Within DFT-r2SCAN, silver chromium diselenide (space group R3m) is found to have a theoretical Eg^dir of 1.32 eV. In the lab, AgCrSe2 (R3m) shows a smallest direct gap of 0.84 eV (film, 100 nm, optical absorption edge). Within DFT-r2SCAN, InRh2SrGe (space group P4/nmm) is found to have a V/N of 20.1 Å3/atom. Within r2SCAN+rVV10 shifted to the HSE06 gap, AgGe2AsSe6 (space group C2/c) is found to have a theoretical offset of the absorption onset above the band gap of 0.20 eV, an energy at which direct absorption first reaches 10 per micrometre of 1.93 eV, an optical absorption coefficient for vertical transitions at a wavelength of 589 nm of 18 per μm and an ideal solar cell efficiency for a 0.5 μm thick absorber with direct absorption only of 25.2 %. Within DFT-r2SCAN, Zn2AuPt (space group Pmm2) is found to have an electronic density of states at the Fermi level N(EF) of 0.25 per eV per atom. Within r2SCAN shifted to the HSE06 gap, GaCoNbLi (space group F-43m) is found to have an optical absorption coefficient for vertical transitions at a wavelength of 589 nm of 12 per μm and an ideal solar cell efficiency for a 0.5 μm thick absorber with direct absorption only of 21.2 %. Bi2Pt2ZrMg (space group I-42d) was studied in DFT-r2SCAN, where its electronic density of states N(EF) with SO coupling equals 0.03 per eV per atom. Within DFT-r2SCAN, ZnMo3Ti4 (space group Pmmm) is found to have an unscreened intraband plasma energy of 4.84 eV, a smallest eigenvalue of the unscreened plasma frequency tensor of 3.33 eV, a lowest bulk plasmon energy of 12.31 eV, a −Re(ε)/Im(ε) at a wavelength of 633 nm of 0.03, a solar absorptance of an opaque sample of 35 % and a daylight transmittance of a 10 nm film of 17 %. Co3GeSi2 (space group P6/mmm) was studied in DFT-r2SCAN, where its formation energy equals -0.26 eV/atom.